Relaxed structures from a DFT study of Rh on Ti's site in BaTiO3 (R3m)

They can include metastable forms and reference structures, such as a clean host or a free molecule. Learned potentials proposed many of the starting structures, and made any amorphous part.

A periodic cell (Ba12O36RhTi11, net moment 1 μB), relaxed in DD-RSH-CAM with forces of up to 0.25 eV/Å left:
60
Lattice="-5.6797 6.5584 -4.6628 2.8399 8.198 4.6628 5.6797 6.5584 -4.6628" pbc="T T T"
Ba 0.004 13.119 -9.274
Ba -0.012 9.876 -6.993
O -2.85 9.776 -6.881
O 2.839 9.801 -6.884
O 1.353 12.307 -6.875
O -0.03 14.72 -6.881
O 1.457 17.245 -6.891
Rh -0.001 13.117 -5.79
Ba -2.822 11.477 -4.701
Ba 2.807 11.479 -4.675
O 2.831 6.528 -4.582
O 1.366 9.047 -4.552
O 4.29 9.057 -4.562
O -0.022 11.456 -4.564
O -1.454 13.939 -4.561
O 1.465 13.966 -4.562
O -2.845 6.511 -4.536
O -1.38 9.033 -4.54
O 4.219 13.981 -4.549
O 2.836 16.359 -4.548
Ti -0.011 9.773 -3.577
Ti 5.664 9.857 -3.627
Ti 2.855 14.778 -3.611
Ba 0 13.104 -2.353
O 4.229 5.721 -2.3
Ba -2.888 8.181 -2.342
Ba 2.869 8.178 -2.338
Ba 5.678 13.117 -2.34
O -1.389 5.774 -2.209
O 1.348 5.785 -2.217
O -0.013 8.196 -2.243
O -1.462 10.681 -2.225
O 1.473 10.687 -2.206
O 4.231 10.686 -2.226
O -2.84 13.08 -2.222
O 2.846 13.076 -2.218
O -1.38 15.586 -2.207
O 1.381 15.592 -2.216
O 4.298 15.607 -2.233
Ti -0.016 6.544 -1.286
Ti -2.846 11.479 -1.299
Ti 2.865 11.487 -1.285
Ti -0.001 16.379 -1.291
Ti 5.684 16.393 -1.292
Ba 0.003 9.842 -0.03
Ba 5.675 9.833 -0.023
Ba 2.85 14.739 -0.018
O 1.361 2.495 0.121
O -0.011 4.899 0.098
O 1.457 7.412 0.124
O 2.852 9.779 0.125
O -1.373 12.311 0.106
O 1.377 12.323 0.117
O 4.303 12.32 0.114
O 7.059 12.312 0.086
Ti 0.004 13.096 1.036
Ti 2.818 8.199 1.068
Ti 5.737 13.138 1.059
Ba 2.858 11.475 2.306
O 1.388 9.042 2.428

A periodic cell (Ba12O36RhTi11, charge -1), relaxed in DD-RSH-CAM with forces of up to 0.10 eV/Å left:
60
Lattice="-5.6797 6.5584 -4.6628 2.8399 8.198 4.6628 5.6797 6.5584 -4.6628" pbc="T T T"
Ba 0.001 13.117 -9.272
Ba -0.001 9.885 -6.996
O 1.464 12.269 -6.966
O -2.838 9.779 -6.887
O 2.841 9.772 -6.879
O 1.476 17.252 -6.889
Rh 0.004 13.117 -5.79
Ba 2.835 11.48 -4.678
O -2.828 6.524 -4.573
O 2.833 6.524 -4.571
O 4.29 9.048 -4.571
O 0.006 11.414 -4.553
O 1.47 13.972 -4.554
O -1.375 9.032 -4.537
O 1.381 9.031 -4.536
O 4.22 13.975 -4.534
O 2.845 16.364 -4.544
Ti 0.001 9.81 -3.589
Ti 5.68 9.779 -3.584
Ti 2.847 14.776 -3.6
O 4.223 5.714 -2.305
Ba -2.876 8.176 -2.336
Ba 2.879 8.183 -2.332
O 5.68 8.253 -2.305
Ba 0.006 13.111 -2.341
Ba 5.672 13.1 -2.338
O -1.371 5.77 -2.208
O 1.37 5.774 -2.209
O 0.001 8.169 -2.208
O -1.455 10.68 -2.223
O 1.459 10.685 -2.204
O 4.206 10.702 -2.21
O -2.83 13.085 -2.221
O 2.831 13.088 -2.209
O -1.381 15.591 -2.215
O 1.39 15.602 -2.223
O 4.292 15.598 -2.223
Ti -0.001 6.537 -1.264
Ti -2.835 11.484 -1.285
Ti 2.837 11.499 -1.255
Ti -0.003 16.387 -1.286
Ti 5.685 16.386 -1.278
Ba 2.851 4.917 -0.034
Ba 5.675 9.836 -0.034
Ba 0.006 9.852 -0.015
Ba 2.842 14.739 0
O 1.391 2.494 0.089
O -0.002 4.893 0.118
O 1.462 7.407 0.13
O 4.214 7.408 0.106
O 2.838 9.793 0.13
O -1.38 12.311 0.088
O 1.379 12.323 0.124
O 4.303 12.322 0.124
O 7.066 12.31 0.083
Ti 2.834 8.196 1.069
Ti -0.06 13.15 1.082
Ti 5.743 13.142 1.08
Ba 2.843 11.49 2.316
O 1.386 9.03 2.443

A periodic cell (Ba12O36RhTi11, charge -2, net moment 1 μB), relaxed in DD-RSH-CAM:
60
Lattice="-5.6797 6.5584 -4.6628 2.8399 8.198 4.6628 5.6797 6.5584 -4.6628" pbc="T T T"
Ba -0.011 13.115 -9.28
Ba -0.016 9.901 -6.985
O 1.49 12.249 -7.005
O -2.882 9.745 -6.912
O 2.836 9.78 -6.884
O 1.481 17.243 -6.911
Rh 0.002 13.117 -5.791
Ba 2.822 11.505 -4.66
Ba 0.003 16.373 -4.696
O -2.835 6.529 -4.573
O 2.791 6.51 -4.623
Ba -0.013 6.55 -4.649
O 4.267 9.044 -4.589
O -1.397 9.035 -4.527
O 1.388 9.021 -4.537
O 0.006 11.382 -4.529
O 4.274 14.001 -4.532
O 2.877 16.425 -4.548
O 1.578 14.052 -4.426
Ti 0.014 9.815 -3.564
Ti 5.664 9.768 -3.571
Ti 2.911 14.825 -3.568
O 4.039 5.602 -2.412
O 5.671 8.31 -2.357
Ba 5.689 13.097 -2.353
Ba -2.878 8.178 -2.325
Ba 2.863 8.177 -2.332
Ba 0.034 13.111 -2.342
O -1.4 5.78 -2.206
O 1.317 5.757 -2.242
O -0.003 8.167 -2.209
O -1.453 10.681 -2.225
O 1.448 10.671 -2.215
O 4.212 10.693 -2.237
O -2.831 13.083 -2.219
O 2.863 13.091 -2.194
O -1.387 15.563 -2.205
O 1.403 15.635 -2.187
O 4.287 15.623 -2.211
Ti -2.834 11.474 -1.275
Ti -0.008 16.389 -1.269
Ti 5.683 16.396 -1.264
Ti -0.017 6.524 -1.244
Ti 2.873 11.527 -1.222
Ba 2.843 4.911 -0.047
Ba 0.035 9.864 -0.027
O 7.035 12.278 0.028
O 1.38 2.498 0.072
O -0.014 4.92 0.087
O 1.471 7.389 0.122
O 4.205 7.409 0.126
O 2.838 9.771 0.13
O 4.21 12.247 0.068
O -1.393 12.323 0.077
O 1.378 12.316 0.105
Ti 2.846 8.182 1.076
Ti 5.725 13.134 1.053
Ti -0.078 13.158 1.095
Ba 2.826 11.486 2.31
O 1.38 9.033 2.448

A periodic cell (Ba12O36RhTi11, charge -3), relaxed in DD-RSH-CAM with forces of up to 0.12 eV/Å left:
60
Lattice="-5.6797 6.5584 -4.6628 2.8399 8.198 4.6628 5.6797 6.5584 -4.6628" pbc="T T T"
Ba -0.005 13.119 -9.28
O 1.598 12.184 -7.074
Ba -0.008 9.916 -6.99
O 2.857 9.753 -6.917
Rh 0.011 13.118 -5.831
Ba -2.805 11.484 -4.716
Ba 2.806 11.516 -4.677
O -2.813 6.523 -4.616
O 1.41 8.99 -4.554
O 4.263 9.052 -4.62
O 4.265 13.995 -4.559
O 2.879 16.43 -4.56
O -1.403 9.007 -4.536
O 0.014 11.317 -4.496
O 1.58 14.07 -4.387
Ti 0.023 9.795 -3.552
Ti 5.661 9.787 -3.571
Ti 2.917 14.834 -3.565
O 4.016 5.576 -2.423
O 5.677 8.378 -2.412
Ba 0.021 13.117 -2.388
Ba 5.678 13.093 -2.355
O 1.331 5.752 -2.257
Ba -2.888 8.17 -2.338
Ba 2.886 8.17 -2.324
O -4.2 10.696 -2.267
O 4.218 10.695 -2.269
O -0.039 17.947 -2.269
O -1.373 5.764 -2.245
O 0.002 8.153 -2.211
O 1.447 10.642 -2.231
O -1.46 10.66 -2.232
O -2.852 13.083 -2.204
O 2.868 13.088 -2.206
O -1.397 15.583 -2.188
O 4.29 15.617 -2.213
O 1.414 15.653 -2.197
Ti -2.836 11.476 -1.271
Ti -0.004 16.4 -1.268
Ti 5.686 16.407 -1.255
Ti -0.006 6.513 -1.245
Ti 2.854 11.534 -1.211
O 1.398 2.515 0.049
Ba 5.671 9.79 -0.046
Ba 0.028 9.857 -0.034
O -1.375 12.305 0.031
O 1.435 12.28 0.049
O 7.047 12.263 0.025
O 5.641 14.698 0.031
Ba 2.837 14.751 0.002
O -0.016 4.953 0.056
O 1.436 7.39 0.11
O 2.82 9.787 0.119
O 4.213 12.231 0.051
O 4.141 7.443 0.215
Ti 5.724 13.122 1.048
Ti 2.803 8.202 1.098
Ti -0.058 13.156 1.062
Ba 2.837 11.484 2.306
O 1.387 9.018 2.465

A periodic cell (Ba12O36RhTi11, charge -3, net moment 2 μB), relaxed in DD-RSH-CAM with forces of up to 0.14 eV/Å left:
60
Lattice="-5.6797 6.5584 -4.6628 2.8399 8.198 4.6628 5.6797 6.5584 -4.6628" pbc="T T T"
Ba 0.003 13.124 -9.273
O 1.614 12.171 -7.086
Ba 0.003 9.905 -6.984
O 2.854 9.746 -6.924
O -2.857 9.761 -6.931
Rh 0.004 13.113 -5.806
Ba -2.8 11.484 -4.701
Ba 2.801 11.506 -4.682
O -2.817 6.518 -4.627
O 1.418 8.966 -4.555
O 4.261 9.071 -4.631
O 4.245 13.998 -4.556
O 2.86 16.425 -4.553
O -1.408 8.98 -4.539
O 0.008 11.277 -4.457
O 1.562 14.055 -4.444
Ti 5.663 9.801 -3.579
Ti 2.893 14.823 -3.573
Ti 0.022 9.764 -3.541
O 4.07 5.603 -2.427
O 5.672 8.426 -2.431
Ba 0.007 13.108 -2.381
Ba 5.673 13.098 -2.35
O -1.358 5.758 -2.254
O 1.357 5.753 -2.251
Ba -2.895 8.166 -2.343
Ba 2.89 8.18 -2.32
O -4.203 10.716 -2.27
O 4.21 10.715 -2.276
O 0.002 8.153 -2.208
O -1.473 10.644 -2.224
O 1.452 10.625 -2.223
O -2.847 13.088 -2.189
O 2.84 13.094 -2.217
O -1.4 15.6 -2.184
O 1.405 15.641 -2.218
O 4.292 15.61 -2.221
Ti -2.839 11.475 -1.268
Ti 0.003 16.403 -1.267
Ti 5.686 16.409 -1.251
Ti 0.002 6.502 -1.241
Ti 2.843 11.534 -1.217
Ba 5.662 9.803 -0.051
O 1.405 2.531 0.038
O -0.016 4.978 0.047
Ba 0.024 9.85 -0.032
O 4.222 12.244 0.04
O -1.37 12.292 0.026
O 1.441 12.28 0.044
O 7.05 12.263 0.039
Ba 2.839 14.745 -0.002
O 5.653 14.692 0.038
O 1.427 7.402 0.121
O 2.823 9.798 0.128
O 4.126 7.447 0.232
Ti 2.798 8.21 1.106
Ti 5.737 13.127 1.063
Ti -0.055 13.151 1.055
Ba 2.844 11.487 2.305
O 1.385 9.015 2.472

A periodic cell (Ba12O36RhTi11, charge +3, net moment 4 μB), relaxed in DD-RSH-CAM with forces of up to 0.18 eV/Å left:
60
Lattice="-5.6797 6.5584 -4.6628 2.8399 8.198 4.6628 5.6797 6.5584 -4.6628" pbc="T T T"
Ba -0.002 13.1 -9.298
O -2.842 9.784 -6.896
O -1.396 12.334 -6.941
O 1.447 17.227 -6.931
O 2.838 9.775 -6.842
O 1.307 12.385 -6.847
Rh -0.044 13.146 -5.854
Ti 2.847 8.333 -5.751
O 0.024 11.582 -4.674
O -1.306 13.875 -4.721
O 1.344 13.912 -4.662
O 2.833 6.511 -4.575
O 1.451 9.01 -4.564
O 4.262 9.024 -4.612
Ba 2.894 11.481 -4.647
O -2.829 6.515 -4.528
O -1.29 9.132 -4.522
O 4.229 13.963 -4.53
O 2.788 16.28 -4.541
Ti 5.739 9.818 -3.596
Ti 0.019 9.635 -3.386
Ti 3.051 14.844 -3.428
Ba -2.83 8.198 -2.326
O 0.012 8.216 -2.259
Ba 2.873 8.165 -2.278
O 5.656 8.194 -2.295
O 1.422 10.691 -2.276
Ba -0.038 13.136 -2.278
O 2.795 13.09 -2.266
Ba 5.689 13.11 -2.315
O 4.255 15.581 -2.264
Ba 2.817 18.042 -2.345
O -1.388 5.766 -2.192
O 1.346 5.78 -2.194
O -1.437 10.672 -2.215
O 4.186 10.698 -2.246
O -2.816 13.05 -2.237
O -1.375 15.571 -2.248
O 1.379 15.585 -2.21
Ti -2.853 11.48 -1.307
Ti 2.831 11.489 -1.322
Ti -0.006 16.381 -1.329
Ti -0.003 6.444 -1.203
Ba 2.838 4.909 -0.022
Ba -0.004 9.87 0.023
Ba 5.655 9.874 -0.021
Ba 2.852 14.726 0.01
O 1.367 2.496 0.097
O -0.006 4.889 0.085
O 1.479 7.39 0.129
O 2.838 9.771 0.106
O -1.365 12.32 0.143
O 1.382 12.317 0.097
O 4.296 12.323 0.084
O 7.06 12.304 0.079
Ti 0.047 13.106 1.026
Ti 5.688 13.108 1.008
Ti 2.65 8.312 1.202
Ba 2.867 11.487 2.306
O 1.435 9.011 2.39

A periodic cell (Ba12O36RhTi11, charge +5, net moment 6 μB), relaxed in HSE06 with forces of up to 0.21 eV/Å left:
60
Lattice="-5.6797 6.5584 -4.6628 2.8399 8.198 4.6628 5.6797 6.5584 -4.6628" pbc="T T T"
Ba 0.012 9.825 -6.97
O -2.818 9.827 -6.934
O 2.851 9.781 -6.854
O -1.325 12.335 -6.862
O 1.374 12.331 -6.888
O 1.442 17.23 -6.931
O -0.005 14.688 -6.817
Rh 0.016 13.066 -5.889
Ti 2.878 8.354 -5.763
Ba -5.659 6.571 -4.654
Ba -2.854 11.444 -4.666
O 1.371 13.916 -4.663
O 2.889 6.425 -4.553
O -2.823 6.529 -4.554
O 1.432 9.011 -4.592
O 4.251 9.008 -4.587
Ba 2.863 11.49 -4.646
O 0.039 11.667 -4.631
O -1.349 13.89 -4.641
O 4.257 13.964 -4.597
O 2.789 16.33 -4.573
O -1.32 9.104 -4.546
Ti 5.731 9.936 -3.601
Ti 2.598 4.929 -3.505
Ti 0.002 9.651 -3.431
Ti 3.032 14.867 -3.44
Ba -2.835 8.199 -2.36
O 0.015 8.213 -2.279
Ba 2.824 8.199 -2.303
O -1.422 10.67 -2.264
O 1.451 10.672 -2.268
O 4.228 10.679 -2.257
Ba 0.007 13.139 -2.275
O 2.81 13.081 -2.293
Ba 5.663 13.125 -2.303
O 4.238 15.57 -2.291
O -1.362 5.785 -2.195
O 1.41 5.752 -2.245
O -2.823 13.057 -2.221
O -1.365 15.588 -2.222
O 1.391 15.598 -2.247
Ti -2.789 11.444 -1.331
Ti 2.836 11.478 -1.334
Ti 0 16.364 -1.319
Ti -0.077 6.524 -1.182
Ba 0.018 9.862 0.011
Ba 5.655 9.886 0.015
Ba 2.805 14.749 -0.013
O 1.344 2.508 0.129
O -0.005 4.907 0.066
O 1.459 7.372 0.121
O 2.884 9.711 0.098
O -1.376 12.305 0.111
O 1.384 12.306 0.089
O 4.235 12.307 0.097
O 7.07 12.333 0.121
Ti 0.032 13.095 0.989
Ti 2.62 8.271 1.216
Ba 2.824 11.453 2.326
O 1.416 9.009 2.402

A periodic cell (Ba12O36RhTi11, charge +3, net moment 4 μB), relaxed in HSE06 with forces of up to 0.11 eV/Å left:
60
Lattice="-5.6797 6.5584 -4.6628 2.8399 8.198 4.6628 5.6797 6.5584 -4.6628" pbc="T T T"
Ba -0.006 13.11 -9.309
O -2.847 9.801 -6.864
O 2.843 9.776 -6.862
O 1.386 12.288 -6.879
O 1.45 17.258 -6.903
O -1.313 12.322 -6.837
O -0.045 14.665 -6.822
Ti 2.826 8.345 -5.772
Rh 0.051 13.038 -5.784
O -1.334 13.905 -4.676
O 1.337 13.861 -4.682
O -2.828 6.528 -4.553
O 1.416 9.013 -4.603
O 4.237 9.035 -4.593
O 0.017 11.488 -4.614
Ba 2.832 11.521 -4.647
O 4.211 13.975 -4.56
O 2.833 16.345 -4.565
Ba 0.031 16.433 -4.633
O 2.842 6.513 -4.539
O -1.36 9.045 -4.537
Ti 5.659 9.945 -3.617
Ti -0.056 9.72 -3.503
Ti 3.015 14.868 -3.48
Ba -2.849 8.197 -2.304
O 0.004 8.229 -2.279
Ba 2.807 8.195 -2.308
O 4.259 10.65 -2.252
O -1.434 10.675 -2.263
O -2.793 13.086 -2.271
Ba 0.027 13.112 -2.323
Ba 5.677 13.136 -2.317
O 4.244 15.573 -2.28
Ba 2.827 18.044 -2.339
O -1.369 5.783 -2.214
O 1.381 5.788 -2.217
O 1.478 10.671 -2.237
O 2.84 13.06 -2.244
O -1.383 15.579 -2.219
O 1.379 15.58 -2.246
Ti -0.001 6.535 -1.273
Ti -2.838 11.493 -1.303
Ti 2.849 11.464 -1.309
Ti -0.003 16.353 -1.302
Ba 2.825 4.896 -0.012
Ba -0.001 9.878 -0.012
Ba 2.84 14.73 -0.012
O -0.009 4.911 0.076
O 1.456 7.41 0.119
O 2.88 9.76 0.114
O -1.368 12.319 0.099
O 1.394 12.309 0.1
O 4.301 12.307 0.091
O 7.074 12.327 0.102
O 1.315 2.478 0.186
Ti 0.024 13.117 1.008
Ti 5.649 13.092 1.016
Ti 2.639 8.301 1.214
Ba 2.857 11.489 2.314
O 1.425 9.015 2.396

A periodic cell (Ba12O36RhTi11, charge +2, net moment 3 μB), relaxed in HSE06:
60
Lattice="-5.6797 6.5584 -4.6628 2.8399 8.198 4.6628 5.6797 6.5584 -4.6628" pbc="T T T"
O -2.845 9.825 -6.892
O 2.843 9.78 -6.868
O 1.471 17.245 -6.888
O -1.31 12.329 -6.825
O 1.357 12.337 -6.821
O 0.031 14.68 -6.841
Ti 2.723 8.286 -5.831
Rh 0.008 13.133 -5.783
Ba 2.84 11.495 -4.66
Ba 0 16.384 -4.662
Ba 5.67 6.561 -4.634
O 1.442 8.998 -4.608
O 4.298 9.023 -4.564
O 0.035 11.452 -4.563
O -1.3 13.864 -4.646
O 1.422 13.923 -4.584
O 4.221 13.976 -4.553
O 1.394 18.864 -4.568
O -2.844 6.526 -4.539
O 2.856 6.498 -4.538
O -1.353 9.063 -4.54
O 2.84 16.34 -4.549
Ti 5.669 9.887 -3.649
Ti 2.911 14.794 -3.574
Ti -0.07 9.843 -3.539
Ba -0.011 3.287 -2.337
Ba -2.851 8.204 -2.336
O 0.012 8.185 -2.25
Ba 2.84 8.195 -2.309
O -1.415 10.666 -2.254
Ba 0.008 13.128 -2.326
Ba 5.665 13.127 -2.34
Ba 2.812 18.045 -2.341
O -1.389 5.768 -2.224
O 1.385 5.765 -2.236
O 1.472 10.657 -2.236
O 4.245 10.662 -2.241
O -2.812 13.076 -2.232
O 2.84 13.064 -2.235
O -1.384 15.587 -2.233
O 1.37 15.609 -2.216
O 4.277 15.584 -2.241
Ti 0.007 6.564 -1.31
Ti -2.865 11.502 -1.282
Ti 2.845 11.458 -1.313
Ti -0.025 16.392 -1.295
Ba 2.823 4.932 -0.007
Ba -0.017 9.861 -0.01
Ba 2.826 14.762 -0.023
O 1.382 2.495 0.114
O -0.004 4.89 0.093
O 1.48 7.391 0.106
O 2.868 9.773 0.112
O -1.38 12.322 0.133
O 1.387 12.313 0.1
O 4.288 12.303 0.083
Ti 0.04 13.108 1.02
Ti 5.625 13.067 1.012
Ti 2.665 8.296 1.201
O 1.445 8.996 2.378

A periodic cell (Ba12O36RhTi11, charge +5, net moment 6 μB), relaxed in DD-RSH-CAM with forces of up to 0.16 eV/Å left:
60
Lattice="-5.6797 6.5584 -4.6628 2.8399 8.198 4.6628 5.6797 6.5584 -4.6628" pbc="T T T"
O -2.791 9.825 -6.921
O 2.871 9.788 -6.86
O 1.454 17.253 -6.911
O -1.376 12.273 -6.822
O 1.368 12.343 -6.848
O -0.053 14.652 -6.832
Ti 2.89 8.376 -5.792
Rh -0.024 13.05 -5.748
O 1.351 13.876 -4.672
O -2.77 6.554 -4.587
O -1.344 9.046 -4.576
O 1.43 8.986 -4.618
O 4.223 9.027 -4.599
O 0.042 11.42 -4.567
Ba 2.858 11.491 -4.604
O -1.359 13.846 -4.638
O 4.182 13.982 -4.614
O 2.833 16.405 -4.568
O 2.945 6.383 -4.476
O 1.418 18.867 -4.543
Ti -0.028 9.808 -3.608
Ti 5.652 9.977 -3.619
Ti 2.588 4.907 -3.479
Ti 3.037 14.918 -3.467
Ba -2.807 8.265 -2.382
O 1.373 5.735 -2.254
O -0.003 8.175 -2.263
Ba 2.741 8.233 -2.313
O -1.435 10.667 -2.27
Ba 0.014 13.088 -2.284
O 2.856 13.061 -2.26
Ba 5.655 13.138 -2.304
O 1.399 15.57 -2.32
O 4.258 15.578 -2.306
Ba 2.888 18.018 -2.324
O -1.416 5.79 -2.225
O 4.263 10.636 -2.246
O 1.494 10.67 -2.23
O -2.815 13.07 -2.217
O -1.332 15.599 -2.206
Ti -0.094 6.613 -1.273
Ti -2.812 11.434 -1.338
Ti 2.845 11.5 -1.316
Ti 0.048 16.335 -1.318
Ba 2.75 4.878 0.016
Ba 0.026 9.884 -0.032
Ba 5.644 9.897 0.016
Ba -2.796 14.783 -0.038
Ba 2.855 14.777 -0.033
O -0.034 4.912 0.074
O 1.432 7.389 0.128
O 2.893 9.694 0.126
O 1.431 12.31 0.071
O 4.257 12.286 0.104
O 1.29 2.493 0.187
O -1.327 12.385 0.167
Ti 0.119 13.129 0.987
Ti 2.604 8.268 1.214
Ba 2.84 11.452 2.339
O 1.418 9.012 2.418

A periodic cell (Ba12O36RhTi11, charge +2, net moment 3 μB), relaxed in DD-RSH-CAM with forces of up to 0.11 eV/Å left:
60
Lattice="-5.6797 6.5584 -4.6628 2.8399 8.198 4.6628 5.6797 6.5584 -4.6628" pbc="T T T"
Ba -0.009 13.104 -9.311
O -2.861 9.777 -6.893
O 2.853 9.801 -6.856
O -1.385 12.269 -6.879
O 1.448 17.214 -6.894
O 1.327 12.348 -6.802
O 0.007 14.629 -6.836
Ti 2.704 8.273 -5.847
Rh -0.012 13.06 -5.752
Ba 2.837 11.484 -4.652
O -1.278 13.847 -4.669
O 2.85 6.518 -4.57
O 1.432 9.011 -4.593
O 0.016 11.439 -4.58
O 4.227 13.992 -4.56
O 2.833 16.353 -4.557
O -2.852 6.516 -4.526
O 4.339 9.039 -4.502
O -1.347 9.05 -4.534
O 1.463 13.94 -4.543
Ti 5.694 9.948 -3.668
Ti 2.857 14.774 -3.625
Ti -0.057 9.788 -3.53
Ba -2.821 8.2 -2.357
Ba 2.792 18.052 -2.353
O 0.007 8.208 -2.263
Ba 2.821 8.194 -2.308
O -1.436 10.668 -2.253
Ba 0.013 13.114 -2.322
Ba 5.659 13.144 -2.338
O -1.385 5.788 -2.221
O 1.367 5.792 -2.235
O 1.489 10.672 -2.23
O 4.268 10.677 -2.234
O -2.826 13.055 -2.23
O 2.861 13.06 -2.22
O -1.392 15.561 -2.232
O 1.368 15.602 -2.212
O 4.304 15.617 -2.223
Ti -0.005 6.554 -1.301
Ti -2.869 11.479 -1.29
Ti 2.864 11.465 -1.309
Ti -0.03 16.378 -1.298
Ba 2.85 4.934 -0.037
Ba -0.025 9.857 -0.012
Ba 5.667 9.874 0.037
Ba 2.827 14.741 -0.03
O 1.388 2.509 0.117
O 0.003 4.931 0.062
O 1.494 7.41 0.107
O 2.879 9.772 0.119
O -1.371 12.322 0.131
O 1.387 12.311 0.104
O 4.314 12.327 0.111
O 7.067 12.314 0.076
Ti 0.042 13.091 1.017
Ti 5.675 13.118 1.023
Ti 2.656 8.31 1.209
Ba 2.841 11.489 2.313
O 1.447 9.012 2.387
